Simulation summary

Formula  Symmetry  Method  Result  measured
In2K2Sb2O  C2/m  r²SCAN+rVV10 shifted to the HSE06 gap  refractive index in the long-wavelength limit 2.93; ion-clamped dielectric constant 8.57; refractive index n (λ = 589 nm) 3.74; optical anisotropy Δn in the long-wavelength limit 0.586; optical anisotropy Δn (589 nm) 1.392; direct absorption onset at α = 1 μm⁻¹ 1.47 eV  -
NpK2CsO4  C2/m  r²SCAN shifted to the HSE06 gap  refractive index in the long-wavelength limit 1.81; ion-clamped dielectric constant 3.27; refractive index n (λ = 589 nm) 1.86; optical anisotropy Δn in the long-wavelength limit 0.170; optical anisotropy Δn (589 nm) 0.246; Abbe number 15  -
HoPr2K3O6  C2/m  r²SCAN shifted to the HSE06 gap  refractive index in the long-wavelength limit 1.83; ion-clamped dielectric constant 3.36; refractive index n (λ = 589 nm) 1.86; optical anisotropy Δn in the long-wavelength limit 0.088; optical anisotropy Δn (589 nm) 0.095; Abbe number 37  -
SrTiGeO5  C2/c  r²SCAN shifted to the HSE06 gap  refractive index in the long-wavelength limit 1.98; ion-clamped dielectric constant 3.93; refractive index n (λ = 589 nm) 2.04; optical anisotropy Δn in the long-wavelength limit 0.171; optical anisotropy Δn (589 nm) 0.200; Abbe number 25  -
Rb2K2OCl2  I4/mmm  r²SCAN+rVV10 shifted to the HSE06 gap  refractive index in the long-wavelength limit 1.58; ion-clamped dielectric constant 2.49; refractive index n (λ = 589 nm) 1.63; optical anisotropy Δn in the long-wavelength limit 0.055; optical anisotropy Δn (589 nm) 0.057; direct absorption onset at α = 1 μm⁻¹ 2.59 eV  -
Rb7H5S  Cmcm  r²SCAN+rVV10 shifted to the HSE06 gap  refractive index in the long-wavelength limit 1.69; ion-clamped dielectric constant 2.84; refractive index n (λ = 589 nm) 1.75; optical anisotropy Δn in the long-wavelength limit 0.018; optical anisotropy Δn (589 nm) 0.025; Abbe number 15  -
Cs6AuH3F2  C2/m  r²SCAN+rVV10 shifted to the HSE06 gap  refractive index in the long-wavelength limit 1.80; ion-clamped dielectric constant 3.24; refractive index n (λ = 589 nm) 1.89; optical anisotropy Δn in the long-wavelength limit 0.008; optical anisotropy Δn (589 nm) 0.029; Abbe number 9.6  -
Nd3NS3  Pnma  r²SCAN shifted to the HSE06 gap  refractive index in the long-wavelength limit 2.55; ion-clamped dielectric constant 6.49; refractive index n (λ = 589 nm) 2.74; optical anisotropy Δn in the long-wavelength limit 0.016; optical anisotropy Δn (589 nm) 0.013; direct absorption onset at α = 1 μm⁻¹ 2.61 eV  -
GaBa2AsTe5  Cmc21  r²SCAN+rVV10 shifted to the HSE06 gap  refractive index in the long-wavelength limit 3.21; ion-clamped dielectric constant 10.3; refractive index n (λ = 589 nm) 4.14; optical anisotropy Δn in the long-wavelength limit 0.472; optical anisotropy Δn (589 nm) 1.340; direct absorption onset at α = 1 μm⁻¹ 1.53 eV  -
C13H10FNO  P-1  r²SCAN+rVV10 shifted to the HSE06 gap  refractive index in the long-wavelength limit 1.83; ion-clamped dielectric constant 3.36; refractive index n (λ = 589 nm) 1.89; optical anisotropy Δn in the long-wavelength limit 0.430; optical anisotropy Δn (589 nm) 0.501; Abbe number 18  -
Na3Cu(NO3)(P2O7)·3H2O  P21/m  r²SCAN shifted to the HSE06 gap  refractive index in the long-wavelength limit 1.53; ion-clamped dielectric constant 2.33; refractive index n (λ = 589 nm) 1.54; optical anisotropy Δn in the long-wavelength limit 0.085; optical anisotropy Δn (589 nm) 0.091; Abbe number 51  -
Pb3O5  Cmce  r²SCAN shifted to the HSE06 gap  refractive index in the long-wavelength limit 2.47; ion-clamped dielectric constant 6.08; refractive index n (λ = 589 nm) 2.82; optical anisotropy Δn in the long-wavelength limit 0.011; optical anisotropy Δn (589 nm) 0.092; direct absorption onset at α = 1 μm⁻¹ 2.21 eV  -
BaMnP2O8  P-3  r²SCAN+U shifted to the HSE06 gap  refractive index in the long-wavelength limit 1.91; ion-clamped dielectric constant 3.66; refractive index n (λ = 589 nm) 1.99; optical anisotropy Δn in the long-wavelength limit 0.021; optical anisotropy Δn (589 nm) 0.025; Abbe number 15  -
Tl3ErBi2S6  C2/m  r²SCAN+rVV10 shifted to the HSE06 gap  refractive index in the long-wavelength limit 3.16; ion-clamped dielectric constant 9.97; refractive index n (λ = 589 nm) 3.79; optical anisotropy Δn in the long-wavelength limit 0.046; optical anisotropy Δn (589 nm) 0.039; direct absorption onset at α = 1 μm⁻¹ 2.13 eV  -
RbNaPaS3  P21/m  r²SCAN+rVV10 shifted to the HSE06 gap  refractive index in the long-wavelength limit 2.12; ion-clamped dielectric constant 4.49; refractive index n (λ = 589 nm) 2.23; optical anisotropy Δn in the long-wavelength limit 0.136; optical anisotropy Δn (589 nm) 0.302; direct absorption onset at α = 1 μm⁻¹ 2.01 eV  -
SnSr2BaS4  Imma  r²SCAN+rVV10 shifted to the HSE06 gap  refractive index in the long-wavelength limit 2.42; ion-clamped dielectric constant 5.86; refractive index n (λ = 589 nm) 2.61; optical anisotropy Δn in the long-wavelength limit 0.015; optical anisotropy Δn (589 nm) 0.019; direct absorption onset at α = 1 μm⁻¹ 2.79 eV  -
boehmite (AlO2H)  Cmc21  r²SCAN+rVV10 shifted to the HSE06 gap  refractive index in the long-wavelength limit 1.62; ion-clamped dielectric constant 2.64; refractive index n (λ = 589 nm) 1.63; optical anisotropy Δn in the long-wavelength limit 0.024; optical anisotropy Δn (589 nm) 0.024; Abbe number 95  refractive index = 1.646 (at 589 nm, least principal value, optical mineralogy); AlO2H (diaspore, Pnma): size of the birefringence = 0.048 (single crystal, at 589 nm)
GaCdAgF6  P-31c  r²SCAN shifted to the HSE06 gap  refractive index in the long-wavelength limit 1.52; ion-clamped dielectric constant 2.32; refractive index n (λ = 589 nm) 1.53; optical anisotropy Δn in the long-wavelength limit 0.022; optical anisotropy Δn (589 nm) 0.023; Abbe number 57  -
C13H8F2N4S  C2/c  r²SCAN+rVV10 shifted to the HSE06 gap  refractive index in the long-wavelength limit 1.86; ion-clamped dielectric constant 3.48; refractive index n (λ = 589 nm) 2.01; optical anisotropy Δn in the long-wavelength limit 0.360; optical anisotropy Δn (589 nm) 0.532; direct absorption onset at α = 1 μm⁻¹ 2.23 eV  -
Na3RhCl6  P-31c  r²SCAN shifted to the HSE06 gap  refractive index in the long-wavelength limit 1.77; ion-clamped dielectric constant 3.13; refractive index n (λ = 589 nm) 1.82; optical anisotropy Δn in the long-wavelength limit 0.018; optical anisotropy Δn (589 nm) 0.022; Abbe number 22  -
PuSrTl2S4  P2/m  r²SCAN+rVV10 shifted to the HSE06 gap  refractive index in the long-wavelength limit 2.71; ion-clamped dielectric constant 7.35; refractive index n (λ = 589 nm) 2.99; optical anisotropy Δn in the long-wavelength limit 0.257; optical anisotropy Δn (589 nm) 0.424; direct absorption onset at α = 1 μm⁻¹ 1.16 eV  -
HfPbTl2Se4  C2/c  r²SCAN+rVV10 shifted to the HSE06 gap  refractive index in the long-wavelength limit 3.18; ion-clamped dielectric constant 10.1; refractive index n (λ = 589 nm) 3.76; optical anisotropy Δn in the long-wavelength limit 0.094; optical anisotropy Δn (589 nm) 0.187; direct absorption onset at α = 1 μm⁻¹ 2.24 eV  -
Ti2Ca3Si4O14  C2/c  r²SCAN+U shifted to the HSE06 gap  refractive index in the long-wavelength limit 1.76; ion-clamped dielectric constant 3.09; refractive index n (λ = 589 nm) 1.79; optical anisotropy Δn in the long-wavelength limit 0.074; optical anisotropy Δn (589 nm) 0.104; direct absorption onset at α = 1 μm⁻¹ 2.58 eV  -
MgTeCl6  C2/m  r²SCAN+rVV10 shifted to the HSE06 gap  refractive index in the long-wavelength limit 2.14; ion-clamped dielectric constant 4.59; refractive index n (λ = 589 nm) 2.27; optical anisotropy Δn in the long-wavelength limit 0.094; optical anisotropy Δn (589 nm) 0.103; Abbe number 11  -